Calculated properties

## K<sub>4</sub>OSe in P2<sub>1</sub>/c
r2SCAN+rVV10 shifted to the HSE06 gap results
refractive index at 589 nm for light polarized along b: 1.85
refractive index (589 nm, 38° from c): 1.88
index of refraction at 589 nm along a principal axis tilted 37° from a: 1.89

## C10H10F6N2PPd in P-1
r2SCAN+rVV10 results
2p orbital population per C atom (occupied states): 2.8
barycentre of the filled part of the C 2p band referenced to the valence band edge E<sub>v</sub>: -5.52 eV
3p orbital population per P atom (occupied states): 0.8
barycentre of the filled part of the P 3p band referenced to the valence band edge E<sub>v</sub>: -8.58 eV
2p orbital population per F atom (occupied states): 5.6
barycentre of the filled part of the F 2p band referenced to the valence band edge E<sub>v</sub>: -5.45 eV

## LaYZn2As2O2 in P4mm
r²SCAN results
m<sub>e</sub>* (∥ ab): 0.20 m_0
c-axis electron effective mass: 1.4 m_0

## InPd<sub>4</sub>Sb<sub>12</sub> in Im-3
r2SCAN+rVV10 results
modulus of elasticity in shear: 26.5 GPa
Young modulus: 71.8 GPa
negative ratio of transverse to axial strain: 0.35
density: 7.75 g/cm^3
B: 81.0 GPa
universal elastic anisotropy index: 0.50

## CrMoSiO6 in P42nm
r2SCAN+U results
calculated E<sub>g</sub>^dir: 1.41 eV

## N<sub>4</sub>P<sub>2</sub>Zn in R-3
r²SCAN results
in-plane (ab) hole effective mass: 2.6 m_0
hole effective mass along the c axis: 2.0 m_0

## K2NaPdF6 in I4/mmm
r²SCAN results
calculated band gap: 0.9 eV

## Ir<sub>3</sub>V in Pmmn
r²SCAN results
ħω_p (intraband, unscreened): 4.30 eV
unscreened plasma energy (minimum over polarisation directions): 3.83 eV
total solar absorptance of an opaque surface: 35 %
light transmittance τ<sub>v</sub> of a 10 nm layer: 7 %
width of the photon-energy range with hyperbolic dispersion: 0.00 eV
mean interband ε″ (800–2500 nm): 45

## Ge<sub>3</sub>La<sub>5</sub>Ni in P6<sub>3</sub>/mcm
r²SCAN results
ħω_p (intraband, unscreened): 1.84 eV
unscreened plasma energy (minimum over polarisation directions): 1.54 eV
lowest plasmon frequency: 8.98 eV
total solar absorptance of an opaque surface: 48 %
light transmittance τ<sub>v</sub> of a 10 nm layer: 24 %
width of the photon-energy range with hyperbolic dispersion: 0.00 eV

## Li<sub>3</sub>O<sub>4</sub>Ta in Pmn2<sub>1</sub>
r2SCAN shifted to the HSE06 gap results
direct absorption onset at α = 1 μm⁻¹: 7.51 eV
calculated optical absorption onset relative to E<sub>g</sub>: 0.49 eV
direct absorption onset at α = 10 μm⁻¹: 7.71 eV
coefficient of direct absorption for 589 nm light: 0.00 per μm
ideal solar cell efficiency for a 0.5 μm thick absorber with direct absorption only: 0.0 %

## C<sub>14</sub>H<sub>14</sub>CuN<sub>4</sub>O<sub>6</sub> in P-1
r2SCAN+rVV10 results
C24: -3.1 GPa
C25: -0.1 GPa
C26: 0.0 GPa
C34: -6.1 GPa
C35: 3.7 GPa
C36: 1.4 GPa

## güggenite (Cu<sub>2</sub>MgO<sub>3</sub>)
HSE06 results
calculated band gap: 3.6 eV
observed: band gap = 1.0 eV

## AuNaS<sub>3</sub>U in Cmcm
r2SCAN shifted to the HSE06 gap results
refractive index n (λ → ∞): 2.38
optical permittivity ε<sub>opt</sub>: 5.64
index of refraction n for 589 nm light: 2.52
double refraction at long wavelengths: 0.372
optical birefringence at 589 nm: 0.485
direct absorption onset at α = 1 μm⁻¹: 2.53 eV

## Ho<sub>5</sub>In<sub>3</sub> in I4/mcm
r²SCAN results
C11: 127 GPa
C12: 33.8 GPa
C13: 33.9 GPa
C33: 85.1 GPa
C44: 12.9 GPa
C66: 49.4 GPa

## Ni<sub>3</sub>O<sub>16</sub>Te<sub>2</sub>Ti<sub>3</sub> in Cm
r2SCAN+U results
valence band effective density of states N<sub>v</sub> at room temperature: 2.2e+20 per cm³
ΔE to next VB (same spin): 0.24 eV
depth of the opposite-spin valence-band top below the VBM: 0.54 eV

## Dy<sub>3</sub>Li<sub>4</sub>S<sub>8</sub>Sm in R-3m
r2SCAN shifted to the HSE06 gap results
index of refraction at 589 nm for light polarized perpendicular to the c-axis: 2.50
c-axis refractive index at 589 nm: 2.38

## Al<sub>8</sub>Fe<sub>4</sub>Gd in I4/mmm
r²SCAN results
modulus of elasticity in shear: 89.1 GPa
Young modulus: 214 GPa
negative ratio of transverse to axial strain: 0.20
density: 5.19 g/cm^3
B: 118 GPa
universal elastic anisotropy index: 0.28

## ordered Mg<sub>0.5</sub>Zn<sub>0.5</sub> in Cmcm
r²SCAN results
optical dielectric constant (real part, 633 nm): -26
optical dielectric constant (imaginary part, 633 nm): 32

## F<sub>9</sub>NaO<sub>2</sub>W<sub>2</sub> in P2/c
r2SCAN+rVV10 results
electric field gradient V<sub>zz</sub> at O: -5.11 ×10²¹ V/m²
oxygen electric field gradient (EFG) asymmetry parameter: 0.09
magnitude of the O quadrupole coupling constant: 3.16 MHz
highest O NQR frequency: 0.948 MHz

## AgAuCa<sub>2</sub> in P2<sub>1</sub>/m
r²SCAN results
lightness (L*): 81
a* value: 1
CIELAB b*: 1
C*: 2

## GeMoO<sub>4</sub> in I4<sub>1</sub>md
GW (G0W0 from HSE06) results
calculated E<sub>g</sub>^dir: 1.39 eV
calculated band gap with SOC: 0.86 eV
energy separation between the spin-up and spin-down valence band maxima: 2.40 eV
separation of the spin-resolved conduction band edges E<sub>c</sub>↑ and E<sub>c</sub>↓: 0.71 eV
Z(VBM): 0.74
QP weight at the CBM: 0.75

## Ag<sub>2</sub>HgS<sub>3</sub>SeSi in Cm
r2SCAN shifted to the HSE06 gap results
refractive index n (λ → ∞): 2.60
optical permittivity ε<sub>opt</sub>: 6.73
index of refraction n for 589 nm light: 2.87
double refraction at long wavelengths: 0.096
optical birefringence at 589 nm: 0.160
direct absorption onset at α = 1 μm⁻¹: 1.60 eV

## Cl<sub>6</sub>RbRe in C2/c
r2SCAN+rVV10 results
nearest-neighbour Re–Cl distance: 2.31 Å
nearest-neighbour Rb–Cl distance: 3.42 Å

## Cl<sub>6</sub>CoInRb in C2
r2SCAN+U+rVV10 results
calculated E<sub>g</sub>^dir: 3.51 eV